Calculated properties

crystal	symmetry	case	measured	theory	remark	result
Li₂Zn₃Te₄	P4̄3m	-	-	DFT-PBEsol	-	volume 26 Å³/atom
Cs2TeBrF6	Fm-3m	on the lattice of Cs2SeBrF6	-	DFT-PBEsol	-	density of states within about 0.2 eV of the Fermi level 0.360 states/eV per atom
Sn6As3I2Cl	C2/m	-	-	DFT-PBEsol	-	theoretical band gap 0.0 eV
ordered Hf₀.₅Zr₀.₅NiAl	Amm2	+2% biaxial strain in the (001) plane	-	DFT-PBEsol	-	volume 16 Å³/atom
rubidium tin tribromide (RbSnBr₃)	Pm3̄m	+1% biaxial strain in the (111) plane	-	GW (G0W0 from PBE)	-	theoretical smallest direct gap 1.233 eV
Ti₃SnO₈	C2/m	+2.4% biaxial strain in the (001) plane	-	DFT-PBEsol	-	theoretical smallest direct gap 1.687 eV
Na2TaNbO6	P4/mmm	-1% biaxial strain in the (001) plane	-	DFT-PBE	-	strain normal to the (001) plane 0.342 %
Zn₆SSe₄Te	P3m1	-	-	Stillinger-Weber (force field)	-	elastic constant C44 27.87 GPa; Poisson's ratio (Hill average) 0.317; longitudinal speed of sound in a polycrystal 4.919 km/s; transverse speed of sound in a polycrystal 2.544 km/s; elastic Debye temperature 296.4 K
YScSi₂O₇	C2	+0.75% biaxial strain in the (001) plane	-	DFT-PBE	-	theoretical smallest direct gap 4.748 eV
γ-molybdenum monocarbide	-	-	MoC (phase not stated): Debye temperature 620 K	DFT-PBEsol	-	elastic Debye temperature 823.5 K
omega-zirconium	-	-	-	DFT (r2SCAN)	-	density of states within about 0.2 eV of the Fermi level 0.866 states/eV per atom; mean Fermi velocity 3.505 10⁵ m/s
ZrSnS4	P2/m	at 4 GPa	-	PBE+D3(BJ)	-	volume 20 Å³/atom
Cu6SnGe	Pmm2	-	-	DFT-PBE	-	longest distance from Cu to its first shell of neighbours 2.925 Å
Si₂CO₆	C2	at 2.5 GPa	-	HSE06@PBE	-	theoretical smallest direct gap 8.576 eV
ordered Sr₀.₅Ca₀.₅RuO₃	Amm2	-	-	MACE-MPA-0 (machine-learned potential)	without LO-TO splitting	top optical phonon 552 cm-1
ordered MgS₀.₅Se₀.₅	R3̄m	+1.2% biaxial strain in the (11-20) plane	-	mBJ	-	hole mass (harmonic mean over directions) 0.509 m_e
thiospinel CuTi₂S₄	Fd3̄m	+2% biaxial strain in the (001) plane, other dimensions held	unstrained CuTi2S4 (spinel, Fd-3m): band gap 0 eV (metallic, no gap)	DFT (LDA)	-	theoretical band gap 0.0 eV
CdMgPF	P6̄m2	-	-	PET-MAD-S 1.6 (machine-learned potential)	-	energy of formation -1.3 eV/atom
Ca₃SnI₈	P3m1	-	-	vdW-DF-cx	-	hole mass (harmonic mean over directions) 2.411 m_e
YSc₂Al₃N₆	C2/m	-1% biaxial strain in the (001) plane	-	DFT-PBEsol	without LO-TO splitting	top optical phonon 708 cm-1
AgCu₃Ni₂Sn₂	Pmm2	-	-	PET-OMat-S (machine-learned potential)	-	volume 15 Å³/atom
AgSbO2	P4mm	-	-	DFT (r2SCAN)	-	mean electron mass 0.49 m_e
Pd2Si	P63/mmc	at 4.5 GPa	Pd2Si (P-62m) at ambient pressure: volume 13.94 Å³/atom (diffraction)	DFT (r2SCAN)	-	volume 14 Å³/atom
rock salt titanium(IV) carbide	Fm3̄m	-	bulk modulus 241 GPa (single crystal, 298 K)	MACE-MPA-0 (machine-learned potential)	-	bulk modulus 275 GPa